Computed values

Cd2Hg3S3Se2 [#44] by PET-OMat-S (machine-learned potential) -> volume per atom 28.1 Å³ per atom
CdZn3Se4 [#25] by LDA -> volume per atom 23.0 Å³ per atom
Y2Si3 [Imm2] by MACE-MPA-0 (machine-learned potential) -> volume per atom 21.3 Å³ per atom
TaWMoP3 [#146] by HISS+SOC -> volume per atom 14.5 Å³ per atom
NbNi2 [#191] by rMS-RPBEl -> volume per atom 12.8 Å³ per atom
Sc3Ag2Zn [P4/mmm] by AM05 -> volume per atom 19.0 Å³ per atom
SC16 gallium monoarsenide by bond-order (force field) -> volume per atom 20.9 Å³ per atom [experimental value: GaAs (F-43m): volume 22.59 Å³/atom (diffraction)]
Ir2RhAl3 [#65], under biaxial strain of +1% in the (001) plane by r2SCAN -> volume per atom 13.5 Å³ per atom
Hg4S2SeTe [#82] by optB88-vdW -> volume per atom 30.0 Å³ per atom
chalcopyrite zinc germanium diarsenide, under biaxial strain of +2.4% in the (001) plane by PET-OMAD-S (machine-learned potential) -> volume per atom 23.0 Å³ per atom [experimental value: unstrained ZnGeAs2 (I-42d): volume 22.40 Å³/atom (diffraction)]
GaAlNP [R3m], at 2 GPa by SCAN+rVV10 -> volume per atom 15.1 Å³ per atom
BaSr2CaS4 [#65] by PBEsol -> volume per atom 26.7 Å³ per atom
TaNi2Al3 [P4/mmm] by PBEsol -> volume per atom 13.2 Å³ per atom
CdZn3Se2STe [#8] by HSE06 -> volume per atom 25.1 Å³ per atom
ScInSSe [#160] by PBEsol -> volume per atom 22.9 Å³ per atom
Ga4N2PAs [#25] by r2SCAN -> volume per atom 15.9 Å³ per atom
KAuC2 [#123] by optPBE-vdW -> volume per atom 23.8 Å³ per atom
TiPtGe [#187] by r2SCAN -> volume per atom 15.3 Å³ per atom
Lu4Si3GeO14 [#6] by MACE-MPA-0 (machine-learned potential) -> volume per atom 12.7 Å³ per atom
Mg3CdTe4 [#215], under 4 GPa by r2SCAN -> volume per atom 31.3 Å³ per atom
KCdSbBrCl5 [#1] by HISS -> volume per atom 32.2 Å³ per atom
YPb2 [#63] by r²SCAN+SOC -> volume per atom 28.4 Å³ per atom [experimental value: volume 27.77 Å³/atom (diffraction)]
W3Te4 [#176], [1-100] axis strained uniaxially by +1.5% by PET-OMat-S (machine-learned potential) -> volume per atom 25.2 Å³ per atom
AgAs2F12 [P-1] by HSE06+D3(BJ) -> volume per atom 13.7 Å³ per atom